Calculated properties

PdCrO2 (R-3m)
functional: optB88-vdW
cell volume per atom: 11.2 A^3/atom

Cu2MgSiS4 (Pmn21)
functional: r2SCANh
cell volume per atom: 18.7 A^3/atom
lab value: volume 18.83 Å³/atom (293 K, diffraction)

cubic SiI4 (Pa-3)
functional: HSE06
cell volume per atom: 56.5 A^3/atom
lab value: volume 42.98 Å³/atom (diffraction)

grossite (CaAl4O7)
functional: r2SCAN0
calculated band gap Eg: 7.02 eV

B1 SrSe
functional: HSE06
K0: 43 GPa
lab value: bulk modulus 45 GPa (powder, high-pressure X-ray diffraction)

α-GeS
functional: r2SCAN+rVV10
a-axis length: 10.574 angstrom
unit cell dimension b: 3.604 angstrom
c-axis lattice parameter: 4.424 angstrom
lab value: a = 10.494, b = 3.642, c = 4.305 Å (orthorhombic layered, single crystal, 300 K, single-crystal XRD, on the paper's own axes)

tetragonal AgInS2
functional: r2SCANh
cell volume per atom: 24.6 A^3/atom
lab value: volume 24.16 Å³/atom (diffraction)

topaz-OH (Al2SiO4(OH)2) (Pnma)
functional: revTPSS
isotropic modulus of rigidity: 105 GPa
isotropic Young's modulus: 257 GPa
isotropic Poisson ratio ν: 0.224
elastic stiffness coefficient c11: 335 GPa
elastic stiffness coefficient c12: 81.1 GPa
elastic stiffness coefficient c13: 115 GPa

B2 HfRh
functional: LAK
site-resolved spin magnetic moment of Rh: 0.00 μ_B

hP12-WB2 (P63/mmc)
functional: rev-vdW-DF2
elastic stiffness coefficient c33: 681 GPa
elastic stiffness coefficient c44: 222 GPa
elastic stiffness coefficient c66: 224 GPa

YBCO-124 (Ba2YCu4O8)
functional: vdW-DF2
K0: 92 GPa
lab value: bulk modulus 112 GPa (124, 301 K, high-pressure x-ray diffraction)

ε-FeSi (P2_13)
functional: RPBE
magnetic moment per atom: 0.00 μB per atom
lab value: FeSi (phase not stated): saturation moment per atom 0.1 μB (5 K, disordered alloy, per Fe atom, magnetisation measurements)

argyrodite-type Ag8SiS6 (Pna2_1)
functional: GGA-PBEsol
remark: it relaxed far from the starting structure
cell volume per atom: 18.9 A^3/atom
lab value: volume 19.59 Å³/atom (diffraction)

HgCl (I4/mmm)
functional: BEEF-vdW
cell volume per atom: 33.3 A^3/atom
lab value: volume 27.35 Å³/atom (diffraction)

monoclinic CaCuP2O7 (P2_1/c)
functional: r²SCAN
ΔEf: -2.42 eV/atom

monoclinic CsSbS2 (P2_1/c)
functional: BLYP
remark: it relaxed far from the starting structure
a-axis length: 14.986 angstrom
unit cell dimension b: 10.161 angstrom
c-axis lattice parameter: 7.361 angstrom
lattice parameter β: 90.67 degrees
lab value: a = 7.715, c = 7.059 Å (structure determination, on the paper's own axes)

delafossite LaCuO2
functional: revPBE+D3
a-axis length: 3.825 angstrom
c-axis lattice parameter: 17.054 angstrom
lab value: a = 3.833, c = 17.092 Å (delafossite)

cubic LiZnP (F-43m)
functional: AM05
a-axis length: 5.671 angstrom
lab value: a = 5.779 Å (experimental value quoted from Pearson's Handbook)

lakargiite (CaZrO3)
functional: PBE0
a-axis length: 5.756 angstrom
unit cell dimension b: 8.004 angstrom
c-axis lattice parameter: 5.576 angstrom
lab value: a = 5.761, b = 8.021, c = 5.594 Å (on the paper's own axes)

wulfenite (PbMoO4) (I41/a)
functional: B3LYP
cell volume per atom: 15.7 A^3/atom
lab value: volume 14.88 Å³/atom (diffraction)

L12 YPt3 (Pm-3m)
functional: r2SCAN+rVV10
cell volume per atom: 17.0 A^3/atom
lab value: volume 16.93 Å³/atom (diffraction)

orthorhombic Ba3Ho2P4S16 (Pbcn)
functional: vdW-DF3-opt2
cell volume per atom: 24.2 A^3/atom
lab value: volume 24.58 Å³/atom (293 K, diffraction)

monoclinic LiNb3O8 (P2_1/c)
functional: r2SCAN0
calculated Eg (direct): 5.88 eV
lab value: band gap 3.71 eV (powder, diffuse reflectance)

Bi2Fe4O9 (Pbam)
functional: r2SCAN0
a-axis length: 8.011 angstrom
unit cell dimension b: 8.382 angstrom
c-axis lattice parameter: 5.988 angstrom
lab value: a = 7.94, b = 8.44, c = 6.01 Å (diffraction, on the paper's own axes)

cubanite (CuFe2S3) (Pnma)
functional: r2SCAN+rVV10
cell volume per atom: 18.1 A^3/atom
lab value: volume 18.68 Å³/atom (diffraction)

CrB (Cmcm)
functional: vdW-DF-cx
site-resolved spin magnetic moment of Cr: 0.00 μ_B

Dy3Ga5O12 garnet
functional: r2SCAN+rVV10
a-axis length: 12.232 angstrom
lab value: a = 12.32 Å (garnet)

monoclinic Ca4LaO(BO3)3 (Cm)
functional: r2SCANh
isotropic modulus of rigidity: 42.3 GPa
isotropic Young's modulus: 112 GPa
isotropic Poisson ratio ν: 0.321
elastic stiffness coefficient c11: 162 GPa
elastic stiffness coefficient c12: 69.8 GPa
elastic stiffness coefficient c13: 84.8 GPa

Gd3Ga5O12 (Ia-3d)
functional: revPBE
remark: in its own antiferromagnetic order
magnetic moment per atom: 0.00 μB per atom

tetragonal Li2EuGeS4 (I-42m)
functional: RPBE
a-axis length: 6.616 angstrom
c-axis lattice parameter: 7.990 angstrom
lab value: a = 6.545, c = 7.696 Å

cotunnite (PbCl2), r2SCAN+rVV10 optimized structure
functional: LC-ωPBE
calculated band gap Eg: 9.65 eV
lab value: band gap 4.86 eV (probably a direct gap, at an unstated temperature, from optical spectra, on microcrystals embedded in NaCl)

wurtzite ZnO (P63mc)
functional: r2SCAN+rVV10
cohesive energy: 3.93 eV/atom
lab value: cohesive energy 173.8 kcal/mol (atomization energy per formula unit)